First-principles data

At the DFT-PBEsol level, ordered Cd₀.₅Mg₂.₅Sb₂ (space group P4̄2m, tetragonal) shows an atomic volume of 29.0 Å³/atom.
According to DFT-PBEsol, Ni₃Co₃FeMn (space group P4̄m2, tetragonal) has a net spin moment of 1.46 Bohr magnetons per atom.
According to HSE06@PBE, Al3P2As (space group Imm2) (+1.6% biaxial strain in the (001) plane) has a calculated minimum direct band gap of 2.298 eV.
According to DFT-PBE, CuPt-ordered InGaSb2 (space group R3m) (-0.75% biaxial strain in the (0001) plane) has a lattice parameter a of 4.512 Å, a c-axis lattice parameter of 22.39 Å, a ρ_calc of 5.402 g/cc, an average nearest-neighbor distance of 2.733 Å, a d_min(Sb–first shell) of 2.690 Å and a distance from antimony to the furthest atom in its first coordination sphere of 2.865 Å.
At the DFT-PBE level, α-titanium(II) oxide (-1% biaxial strain parallel to (001)) shows a ΔE vs. the undeformed cell of 2.827 meV atom⁻¹ and a mean in-plane stress (negative in compression) of -4.221 GPa.
According to DFT (LDA), Fe2Co3Ni (space group P3m1) (+3% biaxial strain in the (11-20) plane) has a DOS near E_F (about ±0.2 eV) of 1.185 states/eV per atom, a spin polarization near the Fermi level of -64.93 % and a largest local spin magnetic moment μ_spin of 2.523 μB.
According to PET-MAD-S 1.6 (machine-learned potential), Nb₅Ta (space group P2/m, monoclinic) (remark: without LO-TO splitting) has a highest Γ-point phonon frequency of 161 cm⁻¹.
According to DFT (r2SCAN), Sn₂KCl₅ (space group I4/mcm, tetragonal) (at a pressure of 2 GPa) (remark: without LO-TO splitting) has a highest Γ-point phonon frequency of 251 cm⁻¹.
According to DFT-PBE, AlFe₃B (space group Pm3̄m, cubic) (using the Ti₃AlB cell parameters) has an average nearest-neighbor distance of 2.312 Å and an average distance from the Fe site to its 2 nearest neighbors of 2.135 Å.
At the GLLB-SC level, CdI2-type hafnium disulphide (+2% uniaxial strain parallel to [11̄00]) shows a hole effective mass m_h* harmonically averaged over directions of 0.742 m₀.
At the SCAN level, bcc barium metal shows a K_0 of 8 GPa. Experiment gives Ba (Im-3m) a bulk modulus of 9.3 GPa (quoted experiment).
At the DFT-PBEsol level, Hg₂Sr (space group P6/mmm, hexagonal) shows a ΔE_f of -0.57 eV/atom.
At the PET-OMat-S (machine-learned potential) level, MnVHf (space group Imma, orthorhombic) (-1% uniaxial strain parallel to [001]) shows an atomic volume of 15.2 Å³/atom.
At the MACE-MPA-0 (machine-learned potential) level, Zn₂Be (space group Amm2, orthorhombic) (-1% biaxial strain parallel to (100)) shows an atomic volume of 12.2 Å³/atom.
At the hybrid DFT (HSE06) level, Ga₂NBr (space group P6̄m2, hexagonal) shows a calculated bandgap of 1.11 eV.
According to DFT (r2SCAN), NbBiPb₂O₆ (space group Amm2, orthorhombic) (remark: doubtful) has an electron effective mass m* of 0.74 m₀.
According to DFT (r2SCAN), InScO₃ (space group R3c, rhombohedral) has an atomic volume of 12.2 Å³/atom.
According to HSE06@PBE, Ba₂ZnAsBi (space group Ima2, orthorhombic) has a calculated minimum direct band gap of 0.883 eV.
At the DFT-PBE level, Ti₂CO (space group R3̄m, rhombohedral) (under biaxial strain of +2% in the (112̄0) plane, other dimensions fixed) shows a DOS near E_F (about ±0.2 eV) of 0.455 states/eV per atom, a ΔE vs. the undeformed cell of 13.21 meV atom⁻¹ and a mean in-plane stress (negative in compression) of 9.786 GPa.
At the DFT-PBEsol level, CdHgPBr (space group Pmm2) (at 4 GPa) shows an atomic volume of 26.5 Å³/atom.
At the RPBE level, NiIr₂FeTi₄ (space group R3̄m, rhombohedral) (remark: doubtful: it includes the strain energy of another functional's geometry) shows a ΔE_f of -0.61 eV/atom.
At the DFT-PBEsol level, InB₂N₂P (space group P3m1, trigonal) shows an atomic volume of 11.0 Å³/atom.
At the Stillinger-Weber (force field) level, ordered Zn₀.₂Hg₀.₈S (space group I4̄m2, tetragonal) (remark: without LO-TO splitting) shows a highest Γ-point phonon frequency of 430 cm⁻¹.
According to PET-MAD-S 1.6 (machine-learned potential), rock-salt LaN (space group Fm-3m) has an atomic volume of 17.9 Å³/atom. In experiments on it, the volume is 18.62 Å³/atom (diffraction).